Calculated properties

Formula; Symmetry; Functional; Remark; Result; expt.
MgZrF6; Imma; HSE06; -; computed least direct gap 7.10 eV; -
TeO2 (tellurium dioxide); P21/c; HSE06; -; computed least direct gap 4.40 eV; TeO2 (alpha-TeO2 (paratellurite), P41212): smallest direct gap = 3.79 eV (powder, diffuse reflectance spectroscopy)
BaPt(CN)4; Immm; HSE06; -; computed least direct gap 4.63 eV; -
tetragonal yttrium oxychloride; -; HSE06; -; computed least direct gap 6.49 eV; -
Li2MnO2; I4/mmm; r2SCAN; -; computed least direct gap 2.94 eV; -
BaTiSe3 (barium titanium selenide); P63mc; HSEsol; -; "computed least direct gap 0.17 eV; density 5.52 g/cm³; energy above competing phases 3 meV/atom"; BaTiSe3 (P31c): band gap = 0.2 eV (lowest absorption edge in polarised infrared transmission)
CsSrBi; P4/nmm; HSEsol; -; "computed least direct gap 1.41 eV; density 4.89 g/cm³; energy above competing phases -56 meV/atom"; -
Bi2S3 (bismuth sulfide); R-3m; HSE06+D3; -; "computed least direct gap 1.11 eV; density 6.90 g/cm³; energy above competing phases 49 meV/atom"; "Bi2S3 (Pnma): smallest direct gap = 1.7 eV (electrodeposited film); Bi2S3 (bismuthinite, Pnma): density = 6.78 g/cm³"
ZnRh2O4 (zinc rhodium oxide); Fd-3m; r2SCAN; -; computed least direct gap 1.38 eV; band gap = 2.1 eV (normal spinel, approximate value, ligand-field gap)
LiIn3P2Te2; P-4m2; HSEsol; -; "computed least direct gap 1.52 eV; density 4.93 g/cm³; energy above competing phases 19 meV/atom"; -
Rb2AgInI6; P21/c; HSE06; -; computed least direct gap 1.36 eV; -
Cs2GeI6; Fm-3m; HSE06; -; computed least direct gap 0.33 eV; -
LiBF4 (lithium tetrafluoroborate); I-4; PBE0; -; "computed least direct gap 11.03 eV; density 1.62 g/cm³"; LiBF4 (orthorhombic): density = 1.967 g/cm³
RhAsS; Pca21; HSE06; -; computed least direct gap 2.32 eV; -
zircon-type ytterbium orthovanadate; -; HSE06; -; computed least direct gap 4.48 eV; band gap = 3.79 eV (optical absorption)
CsYCdTe3; R3m; HSE06; -; computed least direct gap 2.18 eV; -
Ag3PSe4; Pmn21; HSE06; -; computed least direct gap 1.54 eV; -
CrVI2Br2; C2/c; r²SCAN+U+rVV10; -; computed least direct gap 1.07 eV; -
CrO3 (chromium trioxide); Ama2; HSE06; -; computed least direct gap 3.65 eV; optical gap = 2.0 eV (crystalline)
LuGaO3; P63/mmc; HSE06; -; "computed least direct gap 4.54 eV; density 8.12 g/cm³"; LuGaO3 (phase not stated): density = 8.8 g/cm³
NdVO4; I41/amd; r²SCAN+rVV10; 4f levels left out; computed least direct gap 3.37 eV; optical gap = 3.72 eV (zircon, single crystal, 298 K, direct, from Urbach-edge fit, optical absorption)
PbBi2Se4; R-3m; HSE06+D3; -; "computed least direct gap 0.59 eV; density 8.23 g/cm³; energy above competing phases 1 meV/atom"; band gap = 0.32 eV
RbNaPdH2; P4/nmm; HSE06; -; "computed least direct gap 1.66 eV; density 3.67 g/cm³; energy above competing phases 49 meV/atom"; -
CsFe(SO4)2; P-3; r²SCANh; -; "computed least direct gap 3.29 eV; density 3.44 g/cm³"; -
CsAu2Sb; R-3m; HSE06; -; computed least direct gap 2.11 eV; -
LaF3 (lanthanum fluoride); Pmmn; HSE06; -; computed least direct gap 8.81 eV; LaF3 (P-3c1): band gap = 9.7 eV
TiBr2 (titanium dibromide); P-3m1; r²SCANh; -; "computed least direct gap 2.33 eV; density 4.07 g/cm³"; density = 4.66 g/cm³ (CdI2 type, X-ray diffraction)
LiH6AsO6; P21; r²SCAN+rVV10; -; computed least direct gap 4.62 eV; -
NbNSe; P213; r²SCANh; -; "computed least direct gap 2.29 eV; density 6.78 g/cm³; energy above competing phases 114 meV/atom"; -
SBr2; I-42d; HSE06; -; computed least direct gap 2.87 eV; -
Ba2CaCl6; P21/c; HSE06; -; computed least direct gap 6.84 eV; -
Rb2SmScTe4; R-3m; HSE06; 4f levels left out; computed least direct gap 2.27 eV; -